SnAg2Te3 (space group No. 36), (110) surface, 6.7 Å slab by DFT (r2SCAN) => calculated minimum direct energy gap 1.145 eV
MgRb2Cl2Br2 (space group No. 139), (100) surface, 12.5 Å slab by HSEsol => calculated minimum direct energy gap 4.997 eV
LiC2HO2 (space group No. 2) by DFT (PBEsol) => calculated minimum direct energy gap 3.221 eV
SnGe2 (space group No. 12), (100) surface, 9.0-Å-thick slab passivated with hydrogen by DFT (r2SCAN) => calculated minimum direct energy gap 1.038 eV
BiK3O4 (space group No. 2), (010) surface, 12.3 Å slab by hybrid DFT (HSE06) => calculated minimum direct energy gap 2.883 eV
Zr2TiSn2Se10 (space group C2/m), sheet, 2 layers by HSE06+D3 => calculated minimum direct energy gap 1.144 eV
Cd2HgSSe2 (space group Cmc21), (110) surface, 12.8 Å film by DFT (r2SCAN) => calculated minimum direct energy gap 1.446 eV
GaSc5N6 (space group No. 12), (010) surface, 9.4 Å slab by hybrid DFT (HSE06) => calculated minimum direct energy gap 2.152 eV
sellaite (MgF2), (001) surface, 13.8 Å slab by DFT (r2SCAN) => calculated minimum direct energy gap 7.006 eV; vs expt.: bulk MgF2 (P42/mnm): band gap = 12.0 eV
CsGeBiBr6 (space group No. 149), (11-20) surface, 3.6 Å slab by HSE12s => calculated minimum direct energy gap 3.238 eV
delta-TaNO, (100) surface, 7.8 Å slab by hybrid DFT (HSE06) => calculated minimum direct energy gap 3.162 eV; vs expt.: bulk TaNO (C2/m): smallest direct gap = 2.59 eV (powder, optical)
CuGeAsS (space group No. 160), (11-20) surface, 3.8 Å slab by HSE12s => calculated minimum direct energy gap 1.799 eV